Computed values

PBEsol+SOC run on LuRuIrGa2 (I-4m2), on the lattice of LaRuIrGa2 finished: DOS near EF (about ±0.2 eV) = 0.380 states/eV per atom
AM05 run on tetragonal FePt (P4/nmm) finished: DOS near EF (about ±0.2 eV) = 0.757 states/eV per atom, mean Fermi speed = 3.958 10⁵ m/s, spin polarization P close to the Fermi level = -33.04 %, maximum site-projected spin moment = 2.838 μ_B; vs observed: FePt (P4/mmm): ordered moment 2.8 μB (for Fe)